First-principles data

the lithium hafnium iodide Li2HfI6 in R-3, rhombohedral was studied in r2SCAN+rVV10+SOC, where its computed smallest direct gap equals 2.110 eV. Within DD-r2SCANH, wurtzite-derived Mg2PN3 (-2% biaxial strain in the (100) plane) is found to have a computed smallest direct gap of 6.864 eV. the scandium indium lead bromide ScInPbBr6 in P312, trigonal was studied in r2SCANh, where its computed smallest direct gap equals 3.492 eV. Within DFT-PBEsol, the silver mercury gallium sulfide AgHg2GaS4 in I-42m, tetragonal (+1% biaxial strain in the (001) plane) (remark: doubtful: the gap is so narrow that the bands may be crossed or inverted) is found to have a computed smallest direct gap of 0.104 eV. Within sX-LDA, ordered Ba0.5Sr1.5MgAs2 in Cm, monoclinic (on the lattice of BaSr3Mg2P4) is found to have a computed smallest direct gap of 1.453 eV. SnHf2SiO8 in P2/m was studied in hybrid DFT (HSE06), where its computed smallest direct gap equals 4.053 eV. Within MN12-SX, AlPS2Se2 in P1, triclinic is found to have a computed smallest direct gap of 3.232 eV. the magnesium bismuth oxide MgBi2O6 in P4_2/mnm, tetragonal (-0.5% biaxial strain in the (001) plane) was studied in AM05 (remark: doubtful: the k-points may have missed a band edge, or a crossing of bands), where its computed smallest direct gap equals 0.467 eV. In experiments on unstrained MgBi2O6 (trirutile, P42/mnm), the band gap is 1.66 eV (powder, UV-Vis diffuse reflectance). Ba3MoO6 in C2/m (+1% biaxial strain in the (010) plane) was studied in PBE0+SOC, where its computed smallest direct gap equals 4.428 eV. Within hybrid DFT (HSE06), ordered Mg0.5Zn0.5O in C2/m, monoclinic is found to have a computed smallest direct gap of 4.263 eV. When Mg0.5Zn0.5O (alloy, P63mc) is measured, the band gap is 4.5 eV (film). Within hybrid DFT (HSE06), the lanthanum lutetium oxide LaLuO3 in P6_3/mmc, hexagonal is found to have a computed smallest direct gap of 4.832 eV. When LaLuO3 (Pnma) is measured, the optical gap is 5.6 eV (at an unstated temperature, on a single crystal). Al6P5As in P-4m2, tetragonal (on the lattice of Ga6P5As) was studied in hybrid DFT (HSE06), where its computed smallest direct gap equals 2.196 eV. Within hybrid DFT (HSE06), beta-cristobalite SiO2 in I-42d, tetragonal (+3% biaxial strain in the (100) plane) is found to have a computed smallest direct gap of 7.209 eV, an energy relative to the unstrained cell of 8.226 meV/atom and a mean in-plane stress, positive in tension of 3.084 GPa. Measurements on unstrained SiO2 (P42/mnm) find an optical gap of 8.75 eV (single crystal, 290 K, optical absorption threshold). In2S3 in R-3c (+3% shear strain between [0001] and [1-100]) was studied in hybrid DFT (HSE06), where its computed smallest direct gap equals 1.691 eV, its energy relative to the unstrained cell equals 1.306 meV/atom and its shear stress equals 0.626 GPa. Experiment gives unstrained In2S3 (β, tetragonal, spinel type, I41/amd) a smallest direct gap of 2.03 eV. the aluminum selenide Al2Se5 in I4/m, tetragonal (+2% uniaxial strain along [100], other dimensions held) was studied in hybrid DFT (HSE06), where its computed smallest direct gap equals 2.473 eV. Al7N2P5 in R3m, rhombohedral (on the lattice of Ga7N2P5) was studied in hybrid DFT (HSE06), where its computed smallest direct gap equals 1.059 eV. Within SCAN, Ag2CdSiS2Se2 in Fmm2, orthorhombic is found to have a computed smallest direct gap of 1.034 eV. Ga2AsSb in P3m1 (-1.2% uniaxial strain along [11-20]) was studied in HISS, where its computed smallest direct gap equals 0.537 eV, its energy relative to the unstrained cell equals 1.544 meV/atom and its uniaxial stress, positive in tension equals -1.570 GPa. In the lab, unstrained GaAs0.5Sb0.5 (alloy, F-43m) shows a band gap of 0.81 eV. the titanium tin platinum sulfide TiSnPtS6 in P3m1, trigonal was studied in optB88-vdW, where its computed smallest direct gap equals 0.274 eV. Ga3PAsSb in Imm2 (on the lattice of Al3PAsSb) was studied in hybrid DFT (HSE06), where its computed smallest direct gap equals 1.004 eV. Within hybrid DFT (HSE06), SrPb5Te6 in C2/m (+4.5% biaxial strain in the (010) plane) is found to have a computed smallest direct gap of 1.492 eV. Within HSEsol, Y2OH4 in R-3m, rhombohedral is found to have a computed smallest direct gap of 1.795 eV, a hole mass (harmonic mean over directions) of 0.119 m_e, a shear modulus (Hill average) of 70.58 GPa, a Young's modulus (Hill average) of 176.0 GPa, an elastic constant C11 of 242.5 GPa and an elastic constant C12 of 91.18 GPa. ordered Hg0.2Zn0.8Te in R3m, rhombohedral (at 0.5 GPa) was studied in DD-r2SCANH+SOC, where its computed smallest direct gap equals 1.181 eV. the strontium zirconium lead oxide Sr4ZrPb3O12 in P-1, triclinic (-0.8% biaxial strain in the (010) plane) was studied in HISS, where its computed smallest direct gap equals 2.846 eV. Within r2SCAN+SOC, MgTiAuLi in F-43m is found to have a computed smallest direct gap of 0.620 eV. the calcium zinc telluride CaZn5Te6 in P3m1, trigonal was studied in hybrid DFT (HSE06), where its computed smallest direct gap equals 2.050 eV. Al5P3AsSb in R3m was studied in hybrid DFT (HSE06), where its computed smallest direct gap equals 1.448 eV. chalcopyrite BeSiN2 (+1.5% biaxial strain in the (100) plane, other dimensions held) was studied in hybrid DFT (HSE06), where its computed smallest direct gap equals 4.903 eV. the gallium nitride GaN in P4_2/mnm, tetragonal (at 4 GPa) was studied in GW (G₀W₀@HSE06), where its computed smallest direct gap equals 3.739 eV. Experimentally, GaN (wurtzite, P63mc) at ambient pressure has a band gap of 3.5 eV. In3GaSe2S2 in R3m (at 1.5 GPa) was studied in HSE06+D3(BJ), where its computed smallest direct gap equals 1.538 eV. the scandium indium zirconium selenide Sc3In3ZrSe8 in R-3m, rhombohedral was studied in DFT (r2SCAN) (remark: doubtful: the gap is so narrow that the bands may be crossed or inverted), where its computed smallest direct gap equals 0.150 eV. SnGe3S4 in Pm (+1.2% biaxial strain in the (001) plane) was studied in GW (G₀W₀@HSE06), where its computed smallest direct gap equals 2.095 eV. In experiments on Ge0.75Sn0.25S (Pnma), the smallest direct gap is 1.43 eV (nanostructure, diffuse reflectance).